## zinc-blende GaAs
GFN1-xTB (tight binding) results
Vickers hardness (empirical estimate): 4.416 GPa
longitudinal speed of sound in a polycrystal: 4.362 km/s
transverse speed of sound in a polycrystal: 2.421 km/s
elastic Debye temperature: 278.1 K
experimental value: Knoop hardness = 7.35 GPa (Knoop microindentation), longitudinal speed of sound = 5.24 km/s, transverse speed of sound = 3.35 km/s (300 K), Debye temperature = 355 K (zincblende)

## cubic AlP
r²SCAN results
Vickers hardness (empirical estimate): 7.854 GPa
longitudinal speed of sound in a polycrystal: 8.261 km/s
transverse speed of sound in a polycrystal: 4.706 km/s
elastic Debye temperature: 569.1 K
experimental value: Vickers hardness = 9.4 GPa (zincblende), Debye temperature = 687 K (300 K)

## zinc-blende GaSb (space group F-43m)
r²SCAN results
Vickers hardness (empirical estimate): 5.248 GPa
longitudinal speed of sound in a polycrystal: 4.252 km/s
transverse speed of sound in a polycrystal: 2.510 km/s
elastic Debye temperature: 270.1 K
experimental value: Knoop hardness = 4.4 GPa, longitudinal speed of sound = 4.26 km/s (298 K), transverse speed of sound = 2.52 km/s, Debye temperature = 266 K